tetragonal PZO (#99), +2% biaxial strain in the (001) plane, other dimensions held by PW91 -> hole effective mass mh* harmonically averaged over directions 0.648 mₑ
monoclinic AsGaY2N4 (#6) by PBEsol -> volume per atom 15 A^3/atom
orthorhombic Hf2TiO6 (#71), on the lattice of Hf2ZrO6 by PBEsol -> calculated band gap 1.5 eV
trigonal In2AlP2As (#156), on the lattice of Ga2AlP2As by PBE -> elastic modulus C13 87.44 GPa, elastic modulus C33 176.3 GPa, elastic modulus C44 25.49 GPa
trigonal GeSSe (#156) by PBE+D3(BJ) -> G_VRH 22.40 GPa, aggregate Young's modulus Y (VRH) 56.55 GPa, elastic modulus C11 127.5 GPa, elastic modulus C12 42.62 GPa, elastic modulus C13 16.08 GPa, elastic modulus C33 34.34 GPa
trigonal MgZn3S2Se2 (#156), at 4 GPa by PBEsol -> electron band mass 0.16 mₑ
monoclinic scandium tantalate (#15) by PBEsol -> minimum Ta–neighbor distance d_min 1.881 Å
cubic cesium lead tribromide (#221), -1.6% uniaxial strain along [111] by PW91 -> hole effective mass mh* harmonically averaged over directions 0.170 mₑ, strain energy Es 0.421 meV atom⁻¹, longitudinal stress in uniaxial tension (+) or compression (−) -0.191 GPa [observed: unstrained CsPbBr3 (Pnma): hole mass 0.24 m_e (single crystal, angle-resolved photoelectron spectroscopy)]